K2Zn3H8 in Pc
functional: hybrid DFT (HSE06)
calculated band gap: 4.96 eV

Na8Mg2In4SnGeTeSe4S11 in P1
functional: r²SCANh
calculated band gap: 0.85 eV

orthorhombic barium metaniobate in C222_1
functional: hybrid DFT (HSE06)
calculated band gap: 4.45 eV
measured: band gap 3.77 eV (powder, diffuse reflectance)

Mn6Ge in P2_1/m
functional: DFT (r2SCAN)
calculated band gap: 0.00 eV

Li18Cd11Sn9SbHS39 in P1
functional: hybrid DFT (HSE06)
calculated band gap: 2.76 eV

NiGeO3 in R-3
functional: hybrid DFT (HSE06)
calculated band gap: 4.85 eV

LuCdAsSe in P6_3mc
functional: DD-r²SCANH with spin-orbit coupling
calculated band gap: 1.71 eV

Cs3KNa8(BO3)4 in Pmm2
functional: DFT (r2SCAN)
calculated band gap: 3.96 eV

MgHgCdZnTe4 in I-4
functional: HSE06+D3
calculated band gap: 1.76 eV

Hf2(O2)(PO4)2 in Cmce
functional: hybrid DFT (HSE06)
calculated band gap: 5.91 eV

HgCdP8 in P-1
functional: r²SCANh
calculated band gap: 1.35 eV

Ba5Ru2O9Cl2 in P6_3/mmc
functional: hybrid DFT (HSE06)
calculated band gap: 2.81 eV

AlWO4F in C2/c
functional: r²SCAN+rVV10
calculated band gap: 4.82 eV

CsBiWO6 in Pnma
functional: hybrid DFT (HSE06)
calculated band gap: 2.64 eV

MgCd3Te4 in I-42m
functional: G0W0 with spin-orbit coupling
calculated band gap: 2.09 eV

SrPtSi in P2_13
functional: hybrid DFT (HSE06)
calculated band gap: 0.00 eV